DFT results

Ba2Ac3As4 (P-3m1) | r²SCAN | volume: 39.7 Å³ per atom
Fe4Co2IrPt (P4/mmm, #123) | r²SCAN | density: 11.81 g/cm³ | cohesive energy: 5.30 eV/atom | states at Fermi level: 0.817 per eV per atom
Tl3TaS4 (I-43m, #217) | GGA-PBE | formation energy: -0.70 eV per atom
K3FeO4 (Fmm2) | r2SCAN+U | volume: 17.1 Å³ per atom; vs experiment: K3FeO4 (Pnma): volume 17.15 Å³/atom (diffraction)
Mn4Si (I4/m, #87) | r²SCAN | magnetic moment: 0.00 μB per atom
Fe2Co6H (I4/mmm) | r²SCAN | largest atomic moment: 3.08 μB | magnetisation: 2.15 T | size of the spin polarisation at Fermi level: 63 % | lead of parallel spins over the best other order: 153 meV per magnetic atom
Al2O(CN2)2 (P63/mmc, #194) | r²SCAN | formation energy: -0.96 eV per atom
Be3CrO5H (P-3m1, #164) | r2SCAN+rVV10 | magnetic moment: 0.00 μB per atom
Rh4Ge3Sb6Te3 (R3) | HSE | calculated band gap: 0.44 eV
HfTi2O6 (P-31m, #162) | r²SCAN | electronic permittivity by r2SCAN: 5.73
rutile OsO2 | GGA-PBE | volume: 10.9 Å³ per atom; vs experiment: volume 10.75 Å³/atom (diffraction)
Lu2BeTiO6 (Pc, #7) | r2SCANh | magnetic moment: 0.00 μB per atom
KBiS2 (I41/amd, #141) | HSE06+D3 | calculated band gap: 1.38 eV; vs experiment: KBiS2 (R-3m): band gap 1.55 eV (powder, diffuse reflectance)
Zr2SiOS2 (P4/nmm, #129) | GGA-PBE | density: 5.18 g/cm³ | energy above competing phases: 26 meV/atom | cohesive energy: 6.21 eV/atom | states at Fermi level: 0.11 per eV per atom
Sr2NiUO6 (P21/c, #14) | r2SCAN+U | calculated band gap: 1.70 eV
CsLuMo2O8 (Pccm, #49) | r²SCAN | volume: 15.8 Å³ per atom
K4(CO3)(O2) (P-1, #2) | r²SCAN | volume: 18.4 Å³ per atom
Ba5(BO3)2Te2 (P-6m2) | GGA-PBE | magnetic moment: 0.00 μB per atom
LiOsIF5 (P4/n, #85) | r²SCAN | density: 4.93 g/cm³ | energy above competing phases: 43 meV/atom | cohesive energy: 3.93 eV/atom
Zn(IO3)(OH) (Cc) | r2SCAN+D4 | volume: 13.9 Å³ per atom
Sc3Zr2Ru2Al3 (I4/mmm) | r²SCAN | magnetic moment: 0.00 μB per atom
ZnHfTeO6 (P312, #149) | DD-r2SCANH with spin-orbit coupling | excess of the least direct gap over the band gap by DD-r2SCANH: 0.40 eV
tetragonal LiYO2 | r2SCAN+rVV10 | formation energy: -3.18 eV per atom
HfNiPdAl (P4/nmm, #129) | r²SCAN | formation energy: -0.73 eV per atom